Sb2Br2ClI3, sheet by PBEsol+D3 (remark: doubtful) => electron affinity χ 3.80 eV
CdSe in Fm-3m by RPBE => ΔEf -0.43 eV per atom [experimental value: CdSe (P63mc): formation enthalpy = -136 kJ/mol]
MgZn2-type Ni₃W₂Si, -1% uniaxial strain along [0001] by PBE => a-axis length 4.764 Å, length of lattice vector c 7.470 Å, calculated density 12.94 g/cm^3, mean nearest-neighbor separation 2.458 Å, smallest first-neighbour distance of silicon 2.332 Å, longest Si–neighbour distance in the first coordination sphere 2.332 Å
CdPbH₄ in P4/mmm, at 6 GPa by PBE => relative volume variation -9.273 %
SiPb in P6₃mc, at 2 GPa by rSCAN => calculated band gap Eg 0.00 eV
MnCs₄As₂Cl₁₂ in R-3m, -0.75% uniaxial strain along [1-100] by PBE => largest atomic spin magnetic moment 4.653 Bohr magnetons
AlB2-type TiB₂ by LDA => DOS near EF (about ±0.2 eV) 0.123 states/eV per atom
Rb2VPAs in Immm, at 3 GPa by LDA => magnetic moment per atom 0.40 μB per atom
Sn₃Cu in C2/m, at 6 GPa by PBEsol => longest Cu–neighbour distance in the first coordination sphere 2.634 Å, relative volume variation -7.488 %
Al₄GaP₅ in I-4m2, -1% biaxial strain in the (001) plane by GFN1-xTB (tight binding) => E(ε) − E(0) 1.403 meV/atom, ⟨σ∥⟩ (tension positive) -1.063 GPa
SrPbZr2O6 in I4mm by PBE => calculated direct band gap 3.456 eV
In₂Sc₃N₅ in R-3m, at 8 GPa by PBE => hole effective mass mh* harmonically averaged over directions 0.402 m_0
SiO₂ in P6₂22, +0.75% uniaxial strain along [1-100] by r²SCAN => E(ε) − E(0) 0.252 meV/atom, applied uniaxial stress (σ > 0 for tension) 0.998 GPa
PbSe, two-dimensional structure, +0.5% uniaxial strain in its plane, at right angles to a shortest lattice vector by rVV10 => ionization potential 4.63 eV
VGaLi₂O₄ in C2/m by PBEsol => DOS near EF (about ±0.2 eV) 0.343 states/eV per atom, spin polarization around the Fermi energy 99.98 %, largest atomic spin magnetic moment 1.446 Bohr magnetons
beta-MoSi₂, +1% biaxial strain in the (0001) plane by r²SCAN => average volume per atom 13.5 A^3/atom [experimental value: unstrained MoSi2 (I4/mmm): volume = 13.42 Å³/atom (diffraction)]
Al₂GaAs₃ in P3m1, -1% biaxial strain in the (11-20) plane by PBE => calculated band gap Eg 1.10 eV
Ga₂SrLi₂ in I4/mmm by PBEsol => bulk modulus B0 32 GPa
Li2TaNbS6 in R-3 by PBEsol (remark: doubtful) => DOS near EF (about ±0.2 eV) 0.056 states/eV per atom
ReMoS₄, two-dimensional structure by r²SCAN => DOS near EF (about ±0.2 eV) 0.526 states/eV per atom
SnVTiS₆, two-dimensional structure, +2% biaxial strain in its plane by PBEsol => DOS near EF (about ±0.2 eV) 0.402 states/eV per atom, spin polarization around the Fermi energy 59.49 %, largest atomic spin magnetic moment 0.697 Bohr magnetons, E(ε) − E(0) 5.885 meV/atom, average in-plane stress (tensile positive) 1.309 N/m
W₄S₃Se₅ in P3m1, +2.25% uniaxial strain along [0001] by MACE-MPA-0+D3(BJ) (machine-learned potential) => E(ε) − E(0) 2.177 meV/atom, applied uniaxial stress (σ > 0 for tension) 1.470 GPa
Ni2Ga6B4O17 in Cm by PBE+U => calculated E_CBM − E_VBM over the mesh k-points only (may exceed the true Eg, taken as 0 if below 0.1 eV) 3.20 eV
MoHf₃C₄ in R-3m, +2.25% biaxial strain in the (0001) plane, other dimensions held by PET-MAD-S 1.6 (machine-learned potential) => E(ε) − E(0) 21.95 meV/atom, ⟨σ∥⟩ (tension positive) 12.45 GPa